DFT results

Within hybrid DFT (HSE06), the (100) face of tetragonal Li3NbO4 (trilithium niobate) (space group I4/mmm) (10.2 Å slab) is found to have an electron affinity (EA) of 4.2 eV.

Br substituting for Se (next to 3 Mo) in TiMo3Se6Te2 (space group Imm2) (1 in 12) was studied in HSE06+D3(BJ), where its mean density of states in a window of roughly ±0.4 eV centred on E_F equals 0.124 states/eV per atom.

Within hybrid DFT (HSE06), a Hg dopant on a Cd site in orthorhombic copper cadmium germanium sulfide (with 12.5% mercury) is found to have a computed maximum bandgap in the neighbourhood of the Fermi energy of 1.637 eV and a computed HOMO-LUMO gap of 1.637 eV. As measured, undoped Cu2CdGeS4 (orthorhombic, Pmn21) has a band gap of 2.05 eV.

Within DFT (r2SCAN), a Pb dopant on a Ti site in Cr3Si-type Ti3Pt (1 out of 24) is found to have a unit-cell edge length a of 5.048 angstrom, a mean distance between the dopant and its 14 nearest neighbours of 2.999 angstrom and a volume change per atom of 1.556 %.

the orthorhombic Rb2CuTaS4 (100) surface (space group Fddd) (5.5 Å slab) was studied in DFT-PBEsol, where its ionization energy equals 4.5 eV.

the orthorhombic RbAlS2 (110) surface (space group Ama2) (5.2 Å slab) was studied in hybrid DFT (HSE06), where its γ_surf equals 0.5 J m-2.

Within vdW-DF2, a C dopant on a Si site in stannite Cu2ZnSiTe4 (space group I-42m) (1 out of 5) is found to have a computed HOMO-LUMO gap of 0.016 eV.

Within hybrid DFT (HSE06), neutral antisite Se on the Ga sublattice in a sheet of GaSe (gallium monoselenide) (periodic cell with 36 atoms) is found to have a computed HOMO-LUMO gap of 1.049 eV, a total magnetic moment per cell of 1 Bohr magnetons and a highest spin magnetic moment among all atomic sites of 0.206 Bohr magnetons.

Neutral antisite Pd on the Al sublattice in tetragonal Mg5PdAl (space group P4/mmm) (56-site supercell, all Δμ = 0 relative to the elemental phases) was studied in PET-OMAD-S (machine-learned potential), where its energy of formation equals -1.2 eV.

Within DFT (LDA), a Ti dopant on a Mn site in cubic VMoMn4 (space group F-43m) (1 out of 16) is found to have a mean density of states in a window of roughly ±0.4 eV centred on E_F of 1.464 states/eV per atom.

Within TASK, a P dopant on a Se site (site 2 of 5) in trigonal ordered SnS0.75Se1.25 (space group P3m1) (1 out of 15) (remark: doubtful) is found to have a computed maximum bandgap in the neighbourhood of the Fermi energy of 0.693 eV.

A Ge dopant on a Ga site (site 1 of 3) in monoclinic ordered In0.375Ga0.375Al0.25Sb (space group Cm) (1 out of 9) was studied in DFT-PBEsol, where its computed HOMO-LUMO gap equals 0.000 eV.

Within PET-MAD-S 1.6 (machine-learned potential), cubic YRuRhSn (space group F-43m) is found to have a bulk modulus B_0 of 146 GPa.

A neutral N interstitial in B3N2As (space group P3m1) (48-atom cell) was studied in DFT-PBEsol, where its mean density of states in a window of roughly ±0.4 eV centred on E_F equals 0.087 states/eV per atom.

Within MGGAC, the tetragonal CsNaHgTe2 (100) surface (space group I-4m2) (7.1 Å slab) is found to have an electron affinity (EA) of 3.3 eV.

the trigonal KNaTeBr6 (11-20) surface (space group P312) (7.3 Å slab) was studied in DFT (r2SCAN), where its computed smallest valence-to-conduction band gap at the same k-point equals 2.419 eV.

TeO3 (space group C2/m) was studied in HSE06+D3, where its computed E_gap equals 4.1 eV. As measured, TeO3 (VF3-type rhombohedral (phase I, beta-TeO3), R-3c) has a band gap of 3.25 eV (powder).

Within HISS, the tetragonal MoAl4 (100) surface (space group I4/m) (16.4 Å slab) (remark: doubtful: it includes the strain energy of another functional's geometry) is found to have a γ_surf of 2.0 J m-2.

Within DFT-PBEsol, the hexagonal Fe2Ge (10-10) surface (space group P-62m) (22.8 Å slab) is found to have a net spin moment of 1.4 Bohr magnetons per atom.

A Ba dopant on a La site in double perovskite NaLa2RuO6 (1 out of 8) was studied in DFT (r2SCAN) (remark: not the ground state), where its unit-cell edge length a equals 5.638 angstrom, its b-axis lattice constant equals 5.911 angstrom, its lattice parameter c equals 9.823 angstrom, its mean distance between the dopant and its 8 nearest neighbours equals 2.753 angstrom and its volume change per atom equals 0.815 %.

orthorhombic GdCoPbSi2 (space group Fmm2) was studied in DFT-PBEsol, where its net spin moment equals 1.4 Bohr magnetons per atom.

hexagonal HfRh3Ge2 (space group P63/mmc) was studied in PET-MAD-S 1.6 (machine-learned potential), where its G_Hill equals 68.10 GPa, its Young's modulus (Voigt–Reuss–Hill average) equals 181.6 GPa, its elastic stiffness coefficient c11 equals 282.3 GPa, its elastic stiffness coefficient c12 equals 172.7 GPa, its elastic stiffness coefficient c13 equals 113.4 GPa and its elastic stiffness coefficient c33 equals 276.9 GPa.

An Al dopant on a Co site in monoclinic Nb2CoSi2 (space group C2/m) (1 out of 6) was studied in hybrid DFT (HSE06), where its mean density of states in a window of roughly ±0.4 eV centred on E_F equals 0.337 states/eV per atom.

A Te dopant on an In site in chalcopyrite copper indium selenide (1 out of 8) was studied in hybrid DFT (HSE06) (remark: doubtful: it includes the strain energy of another functional's geometry), where its ΔE_sub equals 3.4 eV.

Within PET-OMAD-S (machine-learned potential), cubic ordered HfSi0.25Ge0.75 (space group Pm-3m) is found to have a formation energy from the elements of -0.7 eV per atom.

Cd substituting for Sc in Sc2In2GaN5 (space group Immm) (1 in 6) was studied in DFT (LDA) (remark: doubtful: the moment doesn't fit the electron count, so bands are partly filled on this k-mesh), where its computed maximum bandgap in the neighbourhood of the Fermi energy equals 0.739 eV and its computed HOMO-LUMO gap equals 0.000 eV.

tetragonal HfNbRh6 (space group P4/mmm) was studied in DFT (LDA), where its mean density of states in a window of roughly ±0.4 eV centred on E_F equals 0.775 states/eV per atom.

Within DFT (r2SCAN), orthorhombic La2Ag4ZnAl3 (space group C222) is found to have a mean density of states in a window of roughly ±0.4 eV centred on E_F of 0.631 states/eV per atom.

Within hybrid DFT (HSE06), PtAuGa2 (space group P-3m1) is found to have a formation energy from the elements of -0.5 eV per atom.

An In dopant on an Al site (site 1 of 3) in rhombohedral Pt2NiAl3 (space group R3m) (1 out of 12) was studied in PBEsol+DMFT, where its largest paramagnetic-state d-shell local moment at long times equals 0.151 Bohr magnetons and its largest instantaneous d-shell moment m_inst equals 1.036 Bohr magnetons.

Within DFT-PBEsol, the (11-20) surface of Li2PbF6 (space group P-31m) (7.6 Å film) is found to have an average nearest-neighbor distance of 1.935 angstrom, a slab thickness d between the centres of the outermost atoms of 6.837 angstrom and a closest atom–atom distance of 1.703 angstrom.

In3Al6BC2 (space group C2/m) was studied in DFT-PBEsol, where its mean density of states in a window of roughly ±0.4 eV centred on E_F equals 0.246 states/eV per atom.